First-principles data

GGA-PBE predicts that ScGa2AlO6 (R3) has a lattice parameter a of 5.076 Å and a c of 13.77 Å.

GGA-PBEsol predicts that GaInPSb (P3m1, No. 156) has a lattice parameter a of 4.219 Å and a c of 13.99 Å.

GGA-PBE gives vanadium dioxide(B) (C2/m, No. 12) a lattice parameter a of 12.00 Å, a length of lattice vector b of 3.714 Å, a c of 6.433 Å, a mass density of 4.019 g/cm³, an average nearest-neighbor distance ⟨dNN⟩ of 1.811 Å and a β angle of the conventional unit cell of 107.0 °. Experiment gives it a = 12.093, b = 3.702, c = 6.433 Å (on the paper's own axes) and a density of 4.05 g/cm³ (VO2(B)).

PBE+D3(BJ) gives Br at the Se position in SnTiS3Se (P3m1, No. 156) (1 out of 4) a lattice parameter a of 3.564 Å, a c of 11.73 Å, an average of the 3 shortest interatomic distances from the doping site of 2.685 Å and a relative change in mean atomic volume of 0.678 %.